DFT results

B3LYP gives Ag2Nb(S2)(P2S6) in Pnma (on the r2SCAN structure) a theoretical band gap of 3.06 eV. revTPSS gives mullite-type Bi2Ga4O9 a lattice constant a of 7.953 Å, a lattice constant b of 8.375 Å and a lattice constant c of 5.950 Å. In the lab, it shows a = 7.46, b = 8.058, c = 5.747 Å (293 K, diffraction, on the paper's own axes). GGA-PBE predicts that Na2SrGeS4 in R3c, #161 has a volume of 24.1 Å³/atom. In the lab, Na2SrGeS4 (R3c) shows a volume of 23.15 Å³/atom (296 K, diffraction). AM05 predicts that zinc-blende GaP in F-43m, #216 has an isotropic shear modulus of 53.9 GPa, an isotropic Young's modulus of 133 GPa, an isotropic Poisson's ratio of 0.232, an elastic constant C11 of 133 GPa, an elastic constant C12 of 57.1 GPa and an elastic constant C13 of 57.1 GPa. As measured, GaP (F-43m) has a shear modulus of 56.5 GPa, a Young's modulus of 140 GPa, a Poisson's ratio of 0.31 (single crystal), a C11 of 141.2 GPa (single crystal, 300 K) and a C12 of 62.03 GPa (zinc blende, 300 K). HSE06+D3 gives alpha-Zr in P6_3/mmc, #194 a volume of 22.1 Å³/atom. Experiment gives Zr (P63/mmc) a volume of 23.28 Å³/atom (diffraction). LAK predicts that ThOTe in P4/nmm, #129 (remark: it relaxed far from the starting structure) has a lattice constant a of 4.071 Å and a lattice constant c of 9.407 Å. Experimentally, ThOTe (P4/nmm) has a = 4.12, c = 7.56 Å (PbFCl type, X-ray diffraction). vdW-DF2 gives TlCl in Pm-3m, #221 a TO phonon at Γ of 43.4 cm⁻¹. Experimentally, it has a zone-centre TO phonon of 63 cm⁻¹ (infrared reflectivity oscillator fit). r²SCAN predicts that RbTi2(PO4)3 in R-3c has a cohesive energy of 5.79 eV per atom. BLYP predicts that zircon DyVO4 has a bulk modulus of 122 GPa. Measurements on it find a bulk modulus of 140 GPa (from the elastic constants). PBE0 predicts that CsCl-type CsI in Pm-3m has an isotropic shear modulus of 5.99 GPa, an isotropic Young's modulus of 15.0 GPa, an isotropic Poisson's ratio of 0.252, an elastic constant C11 of 21.9 GPa, an elastic constant C12 of 4.2 GPa and an elastic constant C13 of 4.2 GPa. Measurements on it find a shear modulus of 7.2 GPa, a Young's modulus of 18 GPa, a Poisson's ratio of 0.254 (CsCl type, 295 K, Hill average of measured single-crystal constants, ultrasonic pulse), a C11 of 24.6 GPa (CsCl structure, 298 K, adiabatic) and a C12 of 6.61 GPa (CsCl type, single crystal, 298 K, adiabatic). HSE06+D3 gives orthorhombic LaGaO3 in Pnma a lattice constant a of 5.448 Å, a lattice constant b of 7.701 Å and a lattice constant c of 5.469 Å. In the lab, it shows a = 5.492 Å (295 K, diffraction, on the paper's own axes). OFR2 gives half-Heusler TiCoSb a longitudinal speed of sound of 5.90 km/s, a transverse speed of sound of 3.29 km/s and a Debye temperature of 428 K. Measurements on TiCoSb (F-43m) find a longitudinal speed of sound of 5.691 km/s (half-Heusler, ceramic), a transverse speed of sound of 3.237 km/s and a Debye temperature of 416 K (polycrystal, from elastic constants, from speeds of sound). r2SCAN0 gives perovskite RbMnF3 a theoretical band gap of 6.82 eV. HSEsol gives Rb2TeI6 in Fm-3m a theoretical band gap of 1.73 eV. Measurements on Rb2TeI6 (P4/mnc) find an optical gap of 1.43 eV (optical). PBE0 gives Zn2Mo3O8 in P6_3mc, #186 a theoretical least direct gap of 3.76 eV. In the lab, it shows a smallest direct gap of 1.9 eV (single crystal, photoelectrochemical photocurrent spectrum). r2SCAN+D3 predicts that yellow-phase CsSnI3 in Pnma has a lattice constant a of 10.462 Å, a lattice constant b of 4.730 Å and a lattice constant c of 17.782 Å. In experiments on it, a = 10.35, b = 4.763, c = 17.684 Å (300 K, X-ray diffraction, on the paper's own axes).